DFT-r2SCAN predicts that Zn7Ru9Sb8 (Fm-3m, #225) has a lattice parameter a of 11.904 Å. In experiments on Zn7Ru9Sb8 (Fm-3m), a = 11.906 Å (293 K, diffraction).
ωB97M-V//r2SCAN+rVV10 gives the reaction O-H* + AlMe2(OiPr) → O-AlMe(OiPr)* + CH4 (AlMe2(OiPr) = isopropoxodimethylaluminium) at a full inhibitor layer of (dimethylamino)trimethylsilane (bound by SiMe3(NMe2) + H* → SiC3H9* + C2H7N; 2.8 per nm²), less one molecule per cell, on a-SiO2 with an OH site density of 4.1 sites/nm² (simulation cell cross-section 1.45 nm²) (remark: not checked against measurements; an unconfirmed saddle; one patch of a glass that a learned potential made; the slab has a lower form) an E_TS relative to the separated reactants of -0.37 eV, a reaction barrier from the adsorbed state of 0.78 eV and a ΔE_TS = E_TS(with inhibitor) − E_TS(without inhibitor), best site on each surface of 0.57 eV.
r2SCAN on r2SCAN+rVV10 geometries gives intact adsorbed H2O2 on bare Ir(111) (coverage 0.98 per nm²) (remark: at best metastable, as a reacted form is lower) a work function (WF) of the surface with the adsorbed species of 5.47 eV.
DFT-r2SCAN predicts that a Mn dopant on a Ga site (Mn_Ga) in IGZO (P2/m, #10) (cation-ordered phase, lowest-total-energy configuration at each defect charge) (remark: the supercell may bias an open shell's anisotropy; not checked against measurements) has a lowest of the three principal elastic dipole components, charge -1, Fermi level pinned to the VBM (positive = lattice dilation) of 2.0 eV, an intermediate principal value of the elastic dipole tensor (positive = expansive) for charge state -1, Fermi level at the VBM of 5.4 eV and a highest principal component of the elastic dipole tensor, P_max (charge state -1, Fermi level at the valence band maximum, positive for expansion of the host) of 8.6 eV.
DFT-r2SCAN predicts that a Si–H defect pair (Si_Ge–H_i) in germanium-I (at the measured lattice, charge +1, C3v symmetry, local vibrational mode: the 4th highest of 4) has a Δω_harm (H→D at the defect) of -0.1 cm-1, a harmonic frequency ratio r = ω(H)/ω(D) for deuterium substitution of the defect's hydrogen of 1.000 and a change in harmonic wavenumber when the defect's silicon-28 atom is replaced by silicon-30 of -8.4 cm-1.
DD-r2SCAN predicts that a Mn dopant on a Mg site (Mn_Mg) in rock-salt magnesia (global-minimum configuration found for each charge state) (remark: the supercell may bias an open shell's anisotropy; not checked against measurements) has a rate of change of the formation energy with equibiaxial tensile strain in (001), charge +2, Fermi level at the top of the valence band of -3 meV/% and a dE_f/dε (uniaxial stress ∥ [110], tensile ε > 0, q = +2, E_F = E_VBM) of -1 meV/%.
DFT-HSE06 gives a Cd dopant on a Si site (Cd_Si) in 3C-silicon carbide a (0/+) level relative to the valence band maximum of 0.59 eV, a (0/+) level's depth below the conduction band minimum of 1.63 eV, a (-/0) level relative to the valence band maximum of 1.02 eV, a (-/0) level's depth below the conduction band minimum of 1.21 eV, a (2-/-) level relative to the valence band maximum of 1.48 eV and a (2-/-) level's depth below the conduction band minimum of 0.75 eV.
HSE06 + Boltzmann transport with a constant mean free path predicts that Zr5Sb3Se (P6_3/mcm, #193) (r2SCAN lattice parameters and atomic positions) (remark: the same calculation in r2SCAN missed its lab check) has an ordinary Hall effect (OHE) coefficient in a weak a-axis magnetic field at 295 K (negative for electrons) of -2.41 ×10⁻¹⁰ m³/C, a low-field ordinary Hall coeff. (295 K, B ∥ c, n-type negative) of 10.9 ×10⁻¹⁰ m³/C and an ordinary R_H at 295 K (low-field limit, directional average, negative if electron-like) of 2.02 ×10⁻¹⁰ m³/C.
r2SCAN with HSE06 band edges gives B in an interstitial position (B_i) in magnesium aluminum oxide spinel (chemical potentials referenced to the elemental phases) (remark: a lower state may be missing; an unsure finite-size correction; not checked against measurements) a defect formation energy E^f for a mid-gap Fermi level of 3.71 eV and a stable charge state q at midgap E_F of 3 e.
r2SCAN+rVV10 predicts that the etch step (*Si)2(*SiF)Si• + CH2F2(g) → (*Si)2(*SiF)SiF + CH2F(g) (the dangling bond taking F from CH2F2) on silicon (100) surface in the 2×1 reconstruction with one fluorine atom at each end of every dimer (supercell cross-section 1.18 nm²) (remark: not checked against measurements) has a pre-reaction adsorption energy (negative = favorable) of -0.46 eV, a net energy change from isolated reactants to isolated products of -0.56 eV, an E(adsorbed products) − E(separated reactants) of -0.96 eV and a desorption energy of the gas-phase product of 0.40 eV.
r2SCAN+rVV10 gives a surface Ge atom (bonded to H and 2 Ge, and to Ga of the adsorbate; 0.2 Å above the adsorbate-free surface's top heavy atom) beside reacted GaMe3 (split into C2H6Ga (on Ge) and CH3 (on Si)) on Si0.5Ge0.5(100)-(2×1), with one H on each dimer atom (coverage 0.82 per nm²) (remark: one random arrangement of the alloy; other products may be lower) a germanium–hydrogen bond length of 1.55 Å, a shortest Ge–Ge bond of 2.44 Å, a d_max(Ge–Ge) of 2.46 Å and a distance from surface Ge to the bonded Ga atom of the adsorbate of 2.44 Å.
r2SCAN+rVV10 predicts that a free-standing (111) film of 3 cation layers cut from brookite (Pbca) TiO2 (indexed on a 9.2 × 5.4 × 5.1 Å cell, bare) (remark: not checked against measurements; the k-mesh can miss a band edge) has an electron affinity (EA) based on the bulk conduction band edge, averaged over the top and bottom surfaces of 4.75 eV.
r2SCAN+rVV10//rev-vdW-DF2 gives CCCC* dissociation into CCC* and C* on the Al/Sc-terminated Al3Sc(111) surface (remark: the same calculation in rev-vdW-DF2 missed its lab check) an activation energy (E_a) relative to the adsorbed reactant state of 1.29 eV.
RPBE on r2SCAN+rVV10 geometries gives one Li atom on an ideal, vacancy-free InSe ML membrane (freestanding) (remark: the same calculation in r2SCAN+rVV10 missed its lab check; may not be converged) an E_ads at the most favorable site, referenced to the isolated atom, positive for binding of 1.44 eV and an energy of the transition state for crossing the sheet, with the free atom as zero of -0.30 eV.
ωB97M-V/SMD//B3LYP-D4 gives the aqueous cleavage of the Si-O bond of Si(OH)2F-OSiH3 (a cluster model of SiO2) by acid hydrolysis with H3O⁺ (4 further explicit waters, etchant at 1 mol/L, an alternative to the lowest path found, associative path) (remark: this method missed its lab check; probably too high, as the hydronium must stay beside the bond) a Gibbs energy of activation at 25 °C taken as the largest increase from the reactants or any preceding minimum of 72.7 kJ/mol.
ωB97M-V/SMD//B3LYP-D4 predicts that the aqueous oxidation of the Si-Si bond of SiF-Si under the dimer of a nine-atom cage cut from Si(100) and capped with H (a cluster model of silicon) by peracetic acid (reactants plus 3 explicit H2O, etchant conc. 1 M, multistep oxidative route) (remark: this method missed its lab check) has a Gibbs energy of activation at 25 °C taken as the largest increase from the reactants or any preceding minimum of 74.1 kJ/mol, a log10 k (Eyring, per bond, k in s⁻¹, 25 °C, 1 M etchant) of -0.2 and a log_10 of the per-bond second-order Eyring rate constant (M⁻¹ s⁻¹) at 25 °C in the dilute limit of -0.2.